Compound	Space group	Theory	Remark	Bulk modulus [GPa]	measured
MgZn3SnSiO8	R3m, #160	GGA-PBEsol	-	170	-
Si3GeSn2	P3m1, #156	GGA-PBE	-	59	-
Mg4AsBr5	P-62m, #189	PET-OMAD-S+D3(BJ) (machine-learned potential)	-	32	-
Mg2Zn6S6SeTe	Cm, #8	SevenNet-l3i5+D3(BJ) (machine-learned potential)	-	65	-
zincblende HgSe	-	PBE+D4	-	48	bulk modulus 51.66 GPa (ultrasonic elastic constants)
barium strontium hafnium oxide (BaSrHf2O6)	Cmmm, #65	MACE-MPA-0 (machine-learned potential)	-	154	-
Al5P3As2	Imm2, #44	PET-OMat-S (machine-learned potential)	-	76	-
zinc-blende InP	F-43m	GGA-PBEsol	-	66	bulk modulus 71.1 GPa (zincblende, 300 K, derived from measured elastic constants, ultrasonic wave velocity)
GaAlPSb	P2221, #17	GGA-PBEsol	-	66	-
WMoGeSi3	Amm2, #38	PET-MAD-S 1.6 (machine-learned potential)	-	191	-
Mn2ZrSnO6	R3	PET-OMat-S (machine-learned potential)	not the ground state	159	-
RuPdZnPb intermetallic	P4mm, #99	MACE-MPA-0 (machine-learned potential)	-	110	-
iron cobalt boride (FeCoB2)	Pmn21, #31	MACE-MPA-0 (machine-learned potential)	-	261	-
InAl2GaO6	R3	SevenNet-l3i5 (machine-learned potential)	-	193	-
titanium hafnium niobium carbide (TiHfNbC3)	P3m1, #156	PET-OMAD-S (machine-learned potential)	-	254	-
In2Ga3AlSb5As	Cm, #8	PET-OMat-S (machine-learned potential)	-	43	-